Formula; Symmetry; System; Functional; Result
tetragonal LuNaCl4; #121; -; r2SCAN+rVV10; net moment 0.0 μB/atom
tetragonal PtNb; #123; pH: 7; a Pourbaix diagram (r2SCAN, with tabulated energies of ions and oxides); "driving force to decompose in water at pH 7 and 1.23 V 4.33 eV per atom; share of its atoms other than O and H that dissolve or leave as gas at pH 7 and 1.23 V 0.0 %; volume of the solids with oxygen that it turns into at pH 7 and 1.23 V, over its own 2.3"
Cu4SI2; P21; -; HSE06; calculated least direct gap 2.15 eV
orthorhombic InCsSBr2; #62; -; r2SCAN+rVV10; volume 33 Å³/atom